Q: What does PBE+U give for NaNiMnO4 (Imma)?
A: The largest single-site spin moment (m_max) is 3.180 Bohr magnetons.

Task: estimate the r²SCAN result for Rb2Li3CoO4 (Ibam).
Answer: largest single-site spin moment (m_max) 2.880 Bohr magnetons

Q: What does r²SCAN give for magnesium chromite (Fd-3m) (remark: not the ground state)?
A: The largest single-site spin moment (m_max) is 2.890 Bohr magnetons.
When it is measured, the ordered moment is 2.63 μB (for Cr, 4.2 K).

Q: What does mBJ give for HfV3O8 (P-4m2)?
A: The largest single-site spin moment (m_max) is 0.916 Bohr magnetons.

Task: estimate the LDA result for CeAgSb2 (P4/nmm).
Answer: largest single-site spin moment (m_max) 0.522 Bohr magnetons
When CeAgSb2 (P4/nmm) is measured, the ordered moment is 0.33 μB (tetragonal ZrCuSi2 type, for Ce, neutron powder diffraction).

Task: estimate the GGA-PBE result for NaLiTiCoO4 (Cm) (shear strain of +3% between the [001] and [010] directions).
Answer: largest single-site spin moment (m_max) 2.538 Bohr magnetons, energy relative to the unstrained structure 0.707 meV/atom and shear stress σs 1.465 GPa

Q: What does LDA give for MnTi2SnO6 (R3) ((0001)-plane biaxial strain: +2%, cell clamped out of plane)?
A: The largest single-site spin moment (m_max) is 4.717 Bohr magnetons.

Q: What does rev-vdW-DF2 give for Cr2OSI2 (Pmm2)?
A: The largest single-site spin moment (m_max) is 2.956 Bohr magnetons.

Q: What does GGA-PBE give for alpha-MnTe (P63/mmc)?
A: The largest single-site spin moment (m_max) is 3.988 Bohr magnetons and the avg. Fermi velocity vF is 2.884 10⁵ m/s.
As measured, it has an ordered moment of 5 μB (NiAs type, for Mn).

Task: estimate the GGA-PBE result for Ni3Cu4 (C2/m) (ε_[010] = +0.5%, uniaxial).
Answer: largest single-site spin moment (m_max) 0.172 Bohr magnetons

Q: What does PBE+U give for LiTi2Fe6O13 (P1)?
A: The largest single-site spin moment (m_max) is 4.330 Bohr magnetons.

Task: estimate the r²SCAN result for FeRh2O4 (I41/amd).
Answer: largest single-site spin moment (m_max) 3.600 Bohr magnetons